Calculated properties

1. Al₂STe₂ [Imm2]: HSE06 calculated band gap 3.3 eV
2. CdI2-type SnSe₂, (101̄0)-plane biaxial strain: +1.5%: N12-SX calculated band gap 1.4 eV [observed: unstrained SnSe2 (CdI2 type, P-3m1): band gap 0.97 eV (single crystal, 300 K, indirect, forbidden transitions, optical absorption edge)]
3. Ti₃Nb₃Au₂ [R32]: PBEsol+SOC calculated band gap 0.0 eV
4. PtTe₂ [P6₃/mmc]: HSE06+D3(BJ) calculated band gap 0.0 eV [observed: PtTe2 (1T monolayer, P-3m1): band gap 0.51 eV (monolayer, film, scanning tunneling spectroscopy)]
5. C16H11BrO [P21/c], at 2 GPa: HSE06+D3 calculated band gap 2.6 eV
6. Pb₂NiF₆ [P3̄m1]: HSE06 calculated band gap 5.1 eV
7. Nb₄Ir₄Ga₂BiSb [I4̄]: HSE06 calculated band gap 1.0 eV
8. Ag₂PdO₂ [Immm], (010)-plane biaxial strain: +2%, cell clamped out of plane: HSE06 calculated band gap 1.1 eV
9. C8H14O4 [P1], at 1.5 GPa: MN12-SX calculated band gap 6.9 eV
10. RbTlAg₂Te₂ [P3̄m1]: B3PW91 calculated band gap 1.5 eV
11. InGaSSe [R3m], (0001)-plane biaxial strain: +1.6%: evGW@r²SCAN calculated band gap 1.6 eV
12. Nb3Si5C8 [P3m1]: SCAN+rVV10 calculated band gap 0.0 eV